Calculated properties

crystal	symmetry	system	experimental value	method	remark	highest Γ-point phonon frequency [cm-1]
1T-niobium diselenide	-	+1.5% axial strain in the [1-100] direction	-	rVV10	without LO-TO splitting	286
CdHgZn2Te4	P3m1	-	-	DFT-r2SCAN	without LO-TO splitting	183
Pb6S5	C2/m	-1% (001) biaxial strain	-	DFT-r2SCAN	without LO-TO splitting	229
magnesium metavanadate (MgV2O6)	C2/m	under 16 GPa	MgV2O6 (C2/m) at ambient pressure: highest zone-centre phonon = 925 cm⁻¹ (powder, Raman)	DFT-PBEsol	without LO-TO splitting	954
CdCo2P2	I4/mmm	-	-	MACE-MPA-0 (machine-learned potential)	without LO-TO splitting	397
TaNbV2O10	Amm2	-	-	DFT-PBEsol	without LO-TO splitting	981
CsRbTe	F-43m	-	-	PET-MAD-S 1.6 (machine-learned potential)	without LO-TO splitting	80
Li2SiS3	Cmc21	under 6 GPa	-	DFT-PBEsol	without LO-TO splitting	618
ordered CuGa0.5In1.5	P-4m2	-	-	DFT-PBEsol	without LO-TO splitting	193
LiScAlBiO6	R3	+1.5% axial strain in the [1-100] direction	-	DFT-r2SCAN	without LO-TO splitting	682
In4NAs3	P3m1	-	-	PET-MAD-S 1.6 (machine-learned potential)	without LO-TO splitting	514
LiHfNO	P-6m2	-	-	DFT-PBEsol	without LO-TO splitting	609
PbCdSe2	P-4m2	-	-	DFT-PBEsol	without LO-TO splitting	177
calcium zirconate (CaZrO3)	Pm-3m	lattice parameters set to CaGeO3 values	-	PET-MAD-S 1.6 (machine-learned potential)	without LO-TO splitting	1059
Hg2ZnTe3	Imm2	-	-	DFT-PBEsol	without LO-TO splitting	175
KNaZnS2	C2/c	-	-	DFT-HSE06	without LO-TO splitting	326
PbCd2ZnSe4	Pm	-	-	BEEF-vdW	without LO-TO splitting	190
Au2Al	C2/m	-	-	DFT-PBEsol	without LO-TO splitting	297
Ba2Mg2O2SeTe	P3m1	-	-	DFT-r2SCAN	without LO-TO splitting	638
aluminum sulfide (Al2S3)	C2/m	-3% (001) biaxial strain	-	rVV10	without LO-TO splitting	546
tantalum diselenide (TaSe2)	R-3m	shear strain of +3.38% between the [1-100] and [11-20] directions	-	HSE06+D3(BJ)	without LO-TO splitting	289
CeCuGe	P63/mmc	+1.6% (0001) biaxial strain	-	DFT-PBEsol	without LO-TO splitting	222
chlorine (Cl)	P21/c	under 1.5 GPa	Cl (Cmce) at ambient pressure: highest zone-centre phonon = 539 cm⁻¹ (Raman spectroscopy)	r²SCAN+D3(BJ)	without LO-TO splitting	478
B8 barium oxide	-	-	BaO (Fm-3m): highest zone-centre phonon = 146 cm⁻¹ (infrared TO mode)	SG4	without LO-TO splitting	425